DFT-PBEsol run on CsRb3Pb4Br12 (space group Pm, #6) finished: hole effective mass (harmonic mean over directions) = 1.381 m_0, G_VRH = 7.20 GPa, Young's modulus (Voigt–Reuss–Hill average) = 18.75 GPa, max. Γ phonon freq. (computed cell) = 148.3 1/cm, ΔE_mix vs. Pnma CsPbBr3 and Pnma RbPbBr3 = 0.046 meV atom⁻¹, VRH Poisson's ratio = 0.302
HISS run on Cu2HgGeS2Te2 (space group Fmm2), on the lattice of Cu2HgSnS2Te2 (remark: doubtful) finished: theoretical band gap = 0.96 eV
PET-OMat-S (machine-learned potential) run on CaNi2Zn2 (space group I4/mmm) finished: ΔE_f = -0.22 eV per atom
DFT-r2SCAN run on Li2BeSiTe4 (space group I-4, #82) (remark: without LO-TO splitting) finished: highest Γ-point phonon frequency = 435 1/cm
optB88-vdW run on Hf4VS6Se4 (space group P3m1) finished: net magnetic moment μ = 0.07 μ_B/atom
PET-OMAD-S (machine-learned potential) run on hcp elemental silver finished: max. Γ phonon freq. (computed cell) = 171.4 1/cm
optB86b-vdW run on ThSe2Cl2 (space group C2/m, #12), -3% biaxial strain in the (001) plane finished: theoretical band gap = 1.10 eV
vdW-DF2 run on Ba2LaTaO6 (space group C2/m, #12), -2% biaxial strain in the (001) plane finished: theoretical smallest direct gap = 3.579 eV
HSE06+D3(BJ) run on 2H-tantalum(IV) sulfide (space group P63/mmc, #194), +1.5% uniaxial strain along [11-20] (remark: without LO-TO splitting) finished: highest Γ-point phonon frequency = 421 1/cm [experimental value: unstrained TaS2 (2H, P63/mmc): highest zone-centre phonon 404 cm⁻¹ (single crystal, 300 K, Raman spectroscopy)]
DFT-r2SCAN run on PbHg2ZnTe2S2 (space group Pmm2, #25) finished: max. Γ phonon freq. (computed cell) = 241.4 1/cm
EAM (force field) run on TiAu5 (space group Cmmm, #65) finished: K_0 = 151 GPa
DFT-r2SCAN run on La2InSi (space group Fm-3m, #225) finished: mean atomic volume = 28.3 Å³/atom
DFT-PBEsol run on LiBa2TiO6 (space group Fm-3m) finished: mean atomic volume = 13.1 Å³/atom
DFT-PBEsol run on Cu3Rh2Pt (space group P3m1, #156) finished: ΔE_f = 0.04 eV per atom
PET-MAD-S 1.6+D3(BJ) (machine-learned potential) run on ZrSn3S7Se (space group P3m1, #156), +3.38% shear strain between [11-20] and [1-100] (remark: without LO-TO splitting) finished: highest Γ-point phonon frequency = 364 1/cm
DFT-r2SCAN run on Sr2ScIn3O8 (space group Cm, #8) finished: one-third of the trace of the high-frequency dielectric tensor = 4.230, mean long-wavelength refractive index = 2.057
AM05 run on mercuric sulfide (space group R3m, #160) finished: mean atomic volume = 25.7 Å³/atom [experimental value: HgS (F-43m): volume 25.05 Å³/atom (diffraction)]
DFT-HSE06 run on V4ZnSnC2 (space group P-6m2) finished: theoretical band gap = 0.00 eV
PET-MAD-S 1.6 (machine-learned potential) run on Ti4GaAlN2 (space group P-6m2, #187) finished: min. optical phonon freq. at Γ (imag. as negative) = 108.7 1/cm
OFR2 run on GeTi3C3Sn (space group Amm2, #38) finished: DOS near E_F (about ±0.2 eV) = 0.394 states/eV per atom
DFT (LDA) run on CsC (space group Immm) finished: mean atomic volume = 31.5 Å³/atom
AM05 run on LiAgAl2Se4 (space group I-42m, #121) finished: average electron effective mass = 0.20 m_0
AM05 run on Sr2ZrTiO6 (space group C2/m), -0.8% biaxial strain in the (001) plane finished: theoretical smallest direct gap = 2.729 eV
BEEF-vdW run on hexagonal Sb2Te, +1% biaxial strain in the (0001) plane finished: theoretical band gap = 0.00 eV